DFT results

* rubidium hexafluorosilicate [#225], (110) face, 9.1 Å slab: DFT (PBE) ionization potential 7.99 eV
* HfO2 [P42/nmc], (100) surface, 5.3 Å film: LAK ionization potential 4.94 eV
* wurtzite mercury telluride, (10-10) face, 4.0 Å slab: DFT (PBE) ionization potential 4.96 eV [lab value: HgTe (F-43m): ionisation energy 5.5 eV (photoelectric threshold)]
* Bi2InSbTe6 [Pm], sheet, 2 layers: PBE+D3(BJ) (remark: doubtful) ionization potential 5.16 eV
* CdI2-type hafnium diselenide, nanosheet, 4 layers thick: PBE+D3(BJ) ionization potential 5.44 eV
* Sc2InN3 [Immm], (001) surface, 14.4 Å film: DFT (PBEsol) ionization potential 3.72 eV
* WMoO<sub>6</sub> [#26], nanosheet, number of layers: 1: HSE06@PBE (remark: doubtful) ionization potential 9.26 eV
* cassiterite (tin dioxide), (100) face, 7.2 Å slab: RPBE+D3 ionization potential 7.85 eV [lab value: SnO2 (rutile, P42/mnm): ionisation energy 8.5 eV]
* KMgBi [#129], (100) face, 7.3 Å slab: HSE06@PBE ionization potential 3.87 eV
* alpha-quartz silica, (0001) face, 9.1 Å slab: DFT (PBEsol) ionization potential 8.38 eV [lab value: SiO2 (amorphous): ionisation energy 9.4 eV]
* SnSiO4 [P-421m], (100) surface, 6.8 Å film: HSE06@PBE ionization potential 9.06 eV
* Sn<sub>2</sub>S<sub>3</sub>Se [#6], nanosheet, number of layers: 1: DFT-LDA (remark: doubtful) ionization potential 6.42 eV